Calculated properties

Calculations on Ba2ZrSnO6 (Fm-3m) with DFT (LDA) yield a D_calc of 6.855 g/cc, an avg. NN distance rNN of 2.231 angstrom, a lattice constant a of 8.255 angstrom and a mean Zr-site bond distance (CN = 6) of 2.071 angstrom. With PET-OMat-S (machine-learned potential), we obtain for Co3NiSn2 (Amm2) a lowest optical-branch frequency at the BZ center (negative for an imaginary mode) of 56.32 cm⁻¹. With PET-OMAD-S (machine-learned potential), we obtain for AlZrCN (P4/mmm) (+1.5% biaxial strain in the (001) plane, other dimensions held) a lowest optical-branch frequency at the BZ center (negative for an imaginary mode) of 101.8 cm⁻¹. Calculations on CsMnAs (P4/nmm) with DFT-r2SCAN yield a calculated bandgap energy of 0.00 eV. With DFT-r2SCAN, we obtain for CaMn2S3 (P-3m1) a ΔEf of -1.50 eV per atom. Calculations on In6N5P (Cm) with DFT-PBEsol yield a D_calc of 6.476 g/cc, an avg. NN distance rNN of 2.186 angstrom, a lattice constant a of 18.99 angstrom, a unit cell dimension b of 3.618 angstrom, a c-axis lattice parameter of 5.895 angstrom and a lattice angle β of the conventional cell of 90.43 deg. Calculations on La2NP (R-3m) (+0.5% biaxial strain in the (0001) plane) with DFT-PBE (remark: without LO-TO splitting) yield a maximum zone-center phonon frequency (no LO-TO splitting) of 343 cm⁻¹. With DFT-PBE, we obtain for vacancy-ordered double perovskite cesium hexachlorotellurate (-1.6% uniaxial strain along [110]) a volume per atom of 34.4 Å^3/atom. In experiments on unstrained Cs2TeCl6 (Fm-3m), the volume is 31.65 Å³/atom (diffraction). Calculations on Mo5B6 (Cmmm) (+1% biaxial strain in the (010) plane) with DFT-PBEsol yield a lattice constant a of 3.097 angstrom, a unit cell dimension b of 22.12 angstrom, a c-axis lattice parameter of 3.164 angstrom, a D_calc of 8.347 g/cc, an avg. NN distance rNN of 2.047 angstrom and a minimum first-shell coordination distance d_min of Mo of 2.282 angstrom. Calculations on MnO2 (P42nm) (+1% uniaxial strain along [110], other dimensions held) with mBJ yield a calculated bandgap energy of 1.64 eV. As measured, unstrained MnO2 (P42/mnm) has a band gap of 0.26 eV (powder). With rev-vdW-DF2, we obtain for Pt3SSe5 (P3m1) a volume per atom of 20.2 Å^3/atom. With rev-vdW-DF2, we obtain for WSbCl (P-6m2) a ΔEf of 0.16 eV per atom. Calculations on MgSn5O6 (Pm) with DFT-PBE yield a calculated smallest valence-to-conduction band gap at the same k-point of 1.138 eV. With DFT-PBEsol, we obtain for CuIn2 (Amm2) a volume per atom of 21.5 Å^3/atom. With DFT-PBE, we obtain for zirconium cobalt trihydride (Cmcm) a volume per atom of 7.9 Å^3/atom. With LAK, we obtain for Bi2RuAlO6 (P4/mmm) a DOS within ~0.2 eV of EF of 0.277 states/eV per atom. Calculations on Fe3Co3Mg2C2 (P4mm) with PET-OMat-S (machine-learned potential) yield an arithmetic mean of the Voigt and Reuss shear moduli of 95.98 GPa, a polycrystalline Young's modulus (Hill) of 238.3 GPa, a c11 of 326.4 GPa, a c12 of 68.29 GPa, a c13 of 66.28 GPa and a c33 of 328.3 GPa. With PBE+U, we obtain for NaSnFe2F9 (C2/c) a volume per atom of 13.9 Å^3/atom. Calculations on Pb4SeTe3 (R-3m) with DFT (LDA) yield a lattice constant a of 4.458 angstrom, a c-axis lattice parameter of 43.63 angstrom, a D_calc of 8.562 g/cc, an avg. NN distance rNN of 3.134 angstrom, a minimum first-shell coordination distance d_min of Te of 3.184 angstrom and a longest Te–neighbour distance in the first coordination sphere of 3.190 angstrom. Calculations on CoPtNi (P3m1) with optB88-vdW yield a calculated bandgap energy of 0.00 eV. With RPBE, we obtain for LaNi2P2 (I4/mmm) a calculated bandgap energy of 0.00 eV. In experiments on it, the band gap is 0 eV (a metal, no gap). With DFT-PBE, we obtain for ordered Zr0.5Ti0.5Ge (P-6m2) a DOS within ~0.2 eV of EF of 0.230 states/eV per atom and an average Fermi velocity of 3.705 10⁵ m/s. Calculations on Sc2YN3 (C2/m) with PET-OMAD-S (machine-learned potential) (remark: without LO-TO splitting) yield a maximum zone-center phonon frequency (no LO-TO splitting) of 642 cm⁻¹. With PBE0@PBE, we obtain for MoSeTe (P3m1) (+1.5% biaxial strain in the (0001) plane, other dimensions held) a calculated bandgap energy of 1.43 eV.